Calculated properties

GGA-PBEsol run on hexagonal manganese phosphide (MnP) (P63/mmc, No. 194) finished: net magnetic moment = 0.94 μB/atom; vs measured: MnP (B31, Pnma): saturation moment per atom 0.6 μB (2S per Mn from saturation magnetization)
r²SCAN run on orthorhombic CdZnV2O7 (Ima2, No. 46) finished: net magnetic moment = 0.00 μB/atom
GGA-PBEsol run on orthorhombic Mn3Co2PtGe6 (Cmmm, No. 65) finished: net magnetic moment = 0.43 μB/atom
AM05 run on tetragonal La2FeScO6 (P4/mmm, No. 123) finished: net magnetic moment = 0.23 μB/atom
GGA-PBE run on B2 ErZn, +1% axial strain in the [110] direction finished: net magnetic moment = 1.19 μB/atom
WC run on rhombohedral Fe3Co (R-3m, No. 166) finished: net magnetic moment = 2.13 μB/atom; vs measured: Fe0.75Co0.25 (alloy, Im-3m): saturation moment per atom 2.45 μB (magnetization)
GGA-PBE run on Fe4Co4CN (P4/mmm) finished: net magnetic moment = 1.32 μB/atom
DFT-LDA run on NiAs-type chromium antimonide (P63/mmc, No. 194), +2% [11-20] uniaxial strain, lateral dimensions fixed finished: net magnetic moment = 1.41 μB/atom
revPBE run on orthorhombic CoFe (Cmmm, No. 65), (001) in-plane biaxial strain of -3%, no out-of-plane cell relaxation finished: net magnetic moment = 2.20 μB/atom; vs measured: unstrained Fe0.5Co0.5 (Pm-3m): saturation moment per atom 2.42 μB (magnetization)
SCAN run on tetragonal Bi2FeAlO6 (P4/mmm, No. 123) (remark: doubtful) finished: net magnetic moment = 0.47 μB/atom
PBE+U run on Eu3AsBr3 (I4132) finished: net magnetic moment = 3.00 μB/atom
RPBE run on tetragonal Eu2CdZn (P4/mmm, No. 123), under 2 GPa pressure finished: net magnetic moment = 3.56 μB/atom
GGA-PBEsol run on Mg2FeVO6 (P4/mmm) finished: net magnetic moment = 0.24 μB/atom
GGA-PBE run on CsMnI3 (P63/mmc), +1% biaxial strain in the (0001) plane finished: net magnetic moment = 0.00 μB/atom
vdW-DF-cx run on tetragonal FeCo6Pt7 (P4/mmm, No. 123) finished: net magnetic moment = 1.20 μB/atom
PW91 run on cubic MgMnBi (F-43m, No. 216) finished: net magnetic moment = 1.23 μB/atom
DFT-LDA run on monoclinic Pd3Ni (C2/c, No. 15) finished: net magnetic moment = 0.46 μB/atom
r²SCAN run on TlFeInO3 (Pnma) finished: net magnetic moment = 0.00 μB/atom
r²SCAN run on hexagonal CrNiAs (P-62m, No. 189) finished: net magnetic moment = 1.04 μB/atom; vs measured: saturation moment per atom 0.3713 μB (powder, 4.2 K, SQUID magnetometry)
rev-vdW-DF2 run on rhombohedral manganese phosphorus triselenide (MnPSe3) (R-3, No. 148), under 8 GPa pressure finished: net magnetic moment = 0.00 μB/atom
HSE run on La2FeAlO6 (P4/mmm) (remark: doubtful) finished: net magnetic moment = 0.19 μB/atom
DFT-LDA run on tetragonal TaCrN2 (P4/mmm, No. 123) finished: net magnetic moment = 0.54 μB/atom
GGA-PBE run on Cu3Au-type Ni3Mn finished: net magnetic moment = 1.13 μB/atom; vs measured: saturation moment per atom 1.1 μB (Cu3Au type, 0 K, ordered)
GGA-PBE run on Cd3MnS4 (Amm2) finished: net magnetic moment = 0.62 μB/atom